Benchmark for C6H16O4P2 (P-1)

### Volume
| source | value | notes |
|---|---|---|
| r²SCAN+D3(BJ) | 8.641 Å³/atom | calculated |
| rVV10 | 8.752 Å³/atom | calculated |
| r²SCAN+rVV10 | 8.57 Å³/atom | calculated |
| HSE06+D3 | 8.762 Å³/atom | calculated |
| SevenNet-l3i5+D3(BJ) (machine-learned potential) | 8.581 Å³/atom | calculated |
| measured | 9.21 Å³/atom | 294 K, diffraction |